DFT results

Calculations on In2SbAs in I-42d, No. 122 with r2SCAN+rVV10 (remark: without spin-orbit coupling) yield a calculated band gap of 0.06 eV. Experiment gives InAs0.50Sb0.50 (alloy, zinc blende, F-43m) a band gap of 0.11 eV (film, 5 K, magneto-infrared transmission).